Simulation summary

Within LDA, the (11-20) surface plane of MnSiSb2 (P3m1) (d_slab = 8.1 Å) is found to have a vacuum work function of 4.8 eV.
The (111) surface of Pt3Cd (Pm-3m) (9.2 Å film) was studied in PBEsol, where its vacuum work function equals 5.1 eV.
Within LDA, the (10-10) surface plane of Pb2CdS2Se (P-3m1) (d_slab = 7.1 Å) is found to have an electron affinity of 4.2 eV.
A neutral missing Ge atom (VGe) (site 5 of 9) in Ge9Si (R3m) (Si-rich environment, 30 atoms per supercell) was studied in PBE (remark: doubtful: it includes the strain energy of another functional's geometry), where its formation enthalpy equals 1.9 eV.
Within PBE+D3(BJ), a sheet of CuAl2S4 (R3m) (1 layer) is found to have a mean nearest-neighbour (NN) spacing of 2.250 Å, a thickness t measured between outermost atomic centres of 9.129 Å and an a of 3.537 Å.
Within revPBE, a 2D sheet of chromium silicon tritelluride is found to have a maximum local spin moment of 2.885 μ_B.
Within PBEsol, the (100) surface plane of W2Ga5 (P4/mbm) (d_slab = 9.1 Å) is found to have a mean density of states in a window of roughly ±0.2 eV centred on E_F of 0.493 states/eV per atom.
Zr-site In (InZr) in zirconium(IV) selenide (P-3m1) (doped with 11.1% indium and biaxially strained by +1% in the (0001) plane) was studied in PBE+D3(BJ), where its a equals 3.776 Å, its c-axis length equals 5.968 Å, its ⟨d⟩ from the doped site to its 6 NNs equals 2.771 Å and its volume change per atom equals -0.737 %.
Within PET-OMAD-S (machine-learned potential), Al7AsSb6 (R3m) is found to have a K_0 of 53 GPa.
Within MEAM (force field), Al6CoNi2 (P-31m) is found to have a K_0 of 113 GPa.
Within PW91, the (001) surface of rock-salt TiN (Fm-3m) (4.2 Å film) is found to have a mean density of states in a window of roughly ±0.2 eV centred on E_F of 0.533 states/eV per atom.
La2Au6SnSiAl2 (C2/m) was studied in LDA, where its mean density of states in a window of roughly ±0.4 eV centred on E_F equals 0.395 states/eV per atom.
Within PBE, the (110) surface plane of SnGeO4 (I41md) (d_slab = 4.7 Å) is found to have a valence band maximum below the vacuum level of 8.2 eV.
Rh3Cu2Pd (P-62m) was studied in revPBE (remark: doubtful: it includes the strain energy of another functional's geometry), where its mixing energy relative to RhCu and RhPd in the P-6m2 structure equals -8.442 meV per atom.
The (110) surface of C (Fd-3m) (18.9 Å film, hydrogen-capped) was studied in r2SCAN, where its electron affinity equals 0.6 eV.
NiFe (P-6m2) was studied in PBEsol, where its volume per atom equals 11 Å3/atom. As measured, NiFe (P4/mmm) has a volume of 11.49 Å³/atom (diffraction).
A neutral Ge-on-Si antisite in SiGe7 (P3m1) (72-atom cell) was studied in PBEsol, where its mean outward relaxation of the nearest neighbours around the defect equals 0.041 Å and its displacement d_max of the most displaced host atom equals 0.045 Å.
Within HSE06@PBE, the (010) surface plane of AlBN2 (Cm) (d_slab = 6.8 Å) is found to have a valence band maximum below the vacuum level of 5.4 eV.
Within PBE, ScInN2 (Amm2) is found to have a computed maximum gap around the Fermi energy of 0.852 eV and a computed energy of the lowest unoccupied state relative to the highest occupied state of 0.852 eV.
The (11-20) surface plane of InAlN2 (P3m1) (d_slab = 6.6 Å) was studied in PBE, where its electron affinity equals 4.2 eV.
Within PBEsol, Ta4N4Se3S (I4mm) is found to have a volumetric mass density of 10.84 g/cm3, a mean nearest-neighbour (NN) spacing of 2.320 Å, an a of 5.078 Å, a c-axis length of 12.46 Å, a mean interatomic distance between sulfur and its 13 nearest neighbouring atoms of 2.901 Å and a mean interatomic distance between selenium and its 13 nearest neighbouring atoms of 2.908 Å.
A neutral missing Lu atom (VLu) in LuNiP (F-43m) (supercell size: 24 atoms, reference: pure elements) was studied in AM05 (remark: doubtful: it includes the strain energy of another functional's geometry), where its formation enthalpy equals 1.5 eV.
Within optB86b-vdW, the (110) surface plane of aluminium antimonide (F-43m) (d_slab = 13.1 Å) is found to have a valence band maximum below the vacuum level of 5.0 eV. Measurements on the (110) surface of AlSb (F-43m) find an ionisation energy of 5.22 eV ((110) face).
Within revPBE, the (10-10) surface of wurtzite GaSb (P63mc) (7.6 Å film) is found to have a computed minimum vertical band gap of 0.820 eV. Experiment gives GaSb (P63mc) a band gap of 0.84 eV (nanostructure, monochromated valence EELS onset).
VPBr (P3m1) was studied in MACE-MPA-0 (machine-learned potential) (remark: doubtful: it includes the strain energy of another functional's geometry), where its formation energy per atom equals -0.4 eV per atom.
Within HSE06@PBE, the (10-10) surface plane of wurtzite aluminium nitride (P63mc) (d_slab = 13.5 Å) is found to have a valence band maximum below the vacuum level of 6.6 eV. Experiment gives AlN (P63mc) an ionisation energy of 9.5 eV (air-exposed epitaxial film, unchanged after sputter and anneal, synchrotron ARUPS).
Within PBE+D3(BJ), Ta2PdSe6 (C2/m) is found to have an a of 12.29 Å, a lattice parameter b of 3.355 Å, a c-axis length of 10.35 Å, a volumetric mass density of 8.134 g/cm3, a mean nearest-neighbour (NN) spacing of 2.533 Å and a lattice angle β of the conventional cell of 115.7 degrees. Experimentally, it has a = 12.418, b = 3.369, c = 10.395 Å (layered monoclinic, single crystal, 100 K, synchrotron single-crystal XRD, on the paper's own axes).
KSbSe2 (P2/c) was studied in PET-MAD-S 1.6 (machine-learned potential), where its K_0 equals 16 GPa.
Ba3Al3SiGe2 (R32) was studied in PBE, where its mean density of states in a window of roughly ±0.4 eV centred on E_F equals 0.524 states/eV per atom.
Within SevenNet-0 (machine-learned potential), ThRhAl (P-62m) (remark: without LO-TO splitting) is found to have a highest phonon wavenumber at q = 0 (without LO–TO splitting) of 284 cm⁻¹.
Within HSE06, Hg2TeSe (P-4m2) is found to have a computed energy band gap of 0.0 eV.
Within revPBE+D3(BJ), the (100) surface plane of Cd2ZnTe3 (I-4m2) (d_slab = 4.5 Å) is found to have a valence band maximum below the vacuum level of 5.2 eV.